Simulation summary

- SnZnSe2 [R3m], two-dimensional (2D) nanosheet, 3 layers: PBE+D3(BJ) (remark: doubtful) E_vac − E_VBM 6.1 eV
- ZnTe, (110) surface, 8.7 Å film: WC E_vac − E_VBM 5.3 eV; vs experimental value: ionisation energy = 5.76 eV ((110) face)
- wurtzite MgTe, (11-20) surface, 11.4 Å film: r2SCAN+rVV10 E_vac − E_VBM 6.1 eV
- FeCl3 [P312], two-dimensional (2D) nanosheet, 1 layer: PBEsol E_vac − E_VBM 7.1 eV